Simulation summary

rev-vdW-DF2 predicts that Hf2S3Te (C2/m) (+2% uniaxial strain along [010]) has a volume per atom of 24.4 Å3/atom.
PBEsol gives V2MoGe (Ama2) a volume per atom of 13.6 Å3/atom.
r²SCAN gives Hg$_{2}$ZnSeTe$_{2}$ (P3m1, No. 156) (under 6 GPa pressure) a volume per atom of 28.1 Å3/atom.
LDA predicts that KBaP (F$\bar{4}$3m, No. 216) has a volume per atom of 34.2 Å3/atom.
r²SCAN gives Tl$_{3}$WO$_{3}$F$_{3}$ (R3, No. 146) (remark: doubtful: it relaxed to a cell whose proportions differ from the given one's by over 8%) a volume per atom of 18.4 Å3/atom.
LAK predicts that VFeRhPt (Pmmm) (at 3 GPa) (remark: doubtful) has a volume per atom of 14.2 Å3/atom.
r2SCAN+rVV10 gives AgCuSe$_{6}$ (C2/m, No. 12) (ε$_{biax}$ = -1% in the (100) plane) a volume per atom of 24.2 Å3/atom.
PET-OMat-S (machine-learned potential) gives full-Heusler ZrCo$_{2}$Ga (ε$_{biax}$ = +1% in the (001) plane) a volume per atom of 14.1 Å3/atom.
In experiments on Te (P3121) at ambient pressure, the volume is 33.94 Å³/atom (diffraction). PET-OMAD-S (machine-learned potential) predicts that Te (R$\bar{3}$, No. 148) (under 1 GPa pressure) has a volume per atom of 31.5 Å3/atom.
PET-OMat-S (machine-learned potential) predicts that Ag$_{8}$Cu (C2/m, No. 12) (ε$_{biax}$ = +1.5% in the (100) plane) has a volume per atom of 17.4 Å3/atom.
PBEsol predicts that Mn$_{2}$RuGaN (P4/mmm, No. 123) has a volume per atom of 11.2 Å3/atom.
N12 predicts that Ti$_{3}$NbC$_{2}$N$_{2}$ (R$\bar{3}$m, No. 166) has a volume per atom of 9.7 Å3/atom.
MACE-MPA-0 (machine-learned potential) gives double perovskite Ba₂CdWO₆ a volume per atom of 15.4 Å3/atom.
Experimentally, C10H4N2S2 (P-1) at ambient pressure has a volume of 12.78 Å³/atom (173 K, diffraction). r2SCAN+D3(BJ) predicts that C$_{10}$H$_{4}$N$_{2}$S$_{2}$ (P$\bar{1}$, No. 2) (under 4 GPa pressure) has a volume per atom of 10.4 Å3/atom.
r²SCAN predicts that Fe3Ir3Co8 (Cmmm) (-1.5% uniaxial strain along [010]) (remark: doubtful) has a volume per atom of 11.9 Å3/atom.
MS1 predicts that BiSbO$_{2}$Se (Cmmm, No. 65) (ε$_{biax}$ = -1.5% in the (001) plane) has a volume per atom of 17.5 Å3/atom.